orthorhombic Al2V3Mo3 intermetallic in Pmm2 by PET-OMat-S (machine-learned potential) -> atomic volume 14.7 Å3/atom
orthorhombic tridymite (silicon(IV) oxide) in C2221, -1% uniaxial strain parallel to [100] by DFT-r2SCAN -> effective mass of electrons 0.55 m0 [lab value: SiO2 (amorphous): electron mass = 0.5 m_e (film, tunnelling effective mass, thermally grown thin oxide, Fowler-Nordheim tunnelling)]
LiPdGa2 in Fm-3m by DFT-PBEsol -> unit-cell parameter a 6.084 Å, crystallographic density Dx 7.455 g/cc, nearest-neighbor distance averaged over all atoms 2.635 Å [lab value: a = 6.055 Å (diffraction)]
tetragonal Ta2Co intermetallic in I4/mcm, ε_biax = +2% in the (001) plane by SevenNet-l3i5 (machine-learned potential) -> ΔE vs. the undeformed cell 10.52 meV atom⁻¹, average in-plane stress (σxx + σyy)/2 (tensile > 0) 5.373 GPa
CrNbN2 in P4/mmm, no spin by DFT (LDA) -> atomic volume 9.2 Å3/atom
Na2CO3 in C2/m, +2% biaxial strain in the (010) plane, other dimensions held by DFT-PBE -> effective mass of electrons 0.61 m0
cubic tungstia, ε_biax = +1.5% in the (110) plane by DFT-PBE (remark: doubtful) -> hole effective mass (harmonic mean over directions) 1.728 m0
rhombohedral calcium titanium trioxide in R3m by HSEsol -> computed Eg (direct) 4.500 eV [lab value: CaTiO3 (orthorhombic perovskite, Pnma): smallest direct gap = 3.5 eV (Gamma-Gamma, approximate)]
rhombohedral Sn2GeC2 in R3m by DFT-PBE -> E_form 0.70 eV/atom
3C-carborundum by GW (G0W0 from PBE) -> computed band gap 2.25 eV [lab value: band gap = 2.4 eV (3C, indirect, low temperature)]
Na2MoO4 in Fd-3m by LAK -> atomic volume 13.1 Å3/atom [lab value: volume = 13.50 Å³/atom (298 K, diffraction)]
cubic rhenium nickel arsenide ReNiAs in F-43m by DFT-PBE -> D(E) averaged from about 0.2 eV below to about 0.2 eV above EF 1.295 states/eV per atom, mean magnitude of the group velocity on the Fermi surface 1.873 10⁵ m/s
tetragonal barium titanium niobium oxide Ba2TiNbO6 in P4/mmm, at 5 gigapascals by AM05 -> D(E) averaged from about 0.2 eV below to about 0.2 eV above EF 0.190 states/eV per atom
tetragonal potassium magnesium antimonide KMgSb in P4/nmm, -4.5% biaxial strain in (001), no Poisson relaxation by DFT (LDA) (remark: without LO-TO splitting) -> highest optical phonon frequency at Γ 297 cm^-1
orthorhombic neodymium iron nickel germanide Nd2FeNi2Ge5 in Ibam by DFT-PBE -> E_form -0.60 eV/atom
rhombohedral scandium indium gallium nitride Sc3InGaN5 in R3m by DFT-PBE (remark: doubtful: it includes the strain energy of another functional's geometry) -> E_form -1.07 eV/atom
Fe2STe, two-dimensional crystal, +4.8% in-plane uniaxial strain perpendicular to the shortest lattice vector, other dimensions fixed by DFT-PBEsol (remark: doubtful) -> ΔE vs. the undeformed cell 5.629 meV atom⁻¹, uniaxial stress as force per unit width (positive for tension) 1.477 N/m
hexagonal zirconium cobalt phosphide ZrCoP in P-62m by DFT-PBE -> computed band gap 0.00 eV
orthorhombic gallium aluminum arsenide Ga5AlAs6 in C222, ε_biax = -2% in the (001) plane by MACE-MPA-0 (machine-learned potential) -> ΔE vs. the undeformed cell 5.385 meV atom⁻¹, average in-plane stress (σxx + σyy)/2 (tensile > 0) -1.851 GPa
tetragonal zirconium titanium sulfide ZrTiS4 in I-4m2 by DFT-PBEsol -> unit-cell parameter a 4.932 Å, unit-cell edge length c 10.40 Å, crystallographic density Dx 3.510 g/cc, nearest-neighbor distance averaged over all atoms 2.425 Å, distance from zirconium to the closest atom in its first coordination shell 2.476 Å, first-shell Zr bond distance (max.) 2.522 Å
fluorite zirconium(IV) oxide, at 10 gigapascals by DFT-PBE -> atomic volume 10.7 Å3/atom [lab value: ZrO2 (Fm-3m) at ambient pressure: volume = 11.34 Å³/atom (diffraction)]
Hf3CN2 in P-3m1 by PET-OMat-S (machine-learned potential) -> atomic volume 12.0 Å3/atom
TlI-type silver monochloride by DFT (LDA) -> atomic volume 18.6 Å3/atom [lab value: AgCl (Fm-3m): volume = 21.33 Å³/atom (diffraction)]
In2SeS, sheet by DFT-PBE -> min. optical phonon freq. at Γ (imag. as negative) 38.83 cm^-1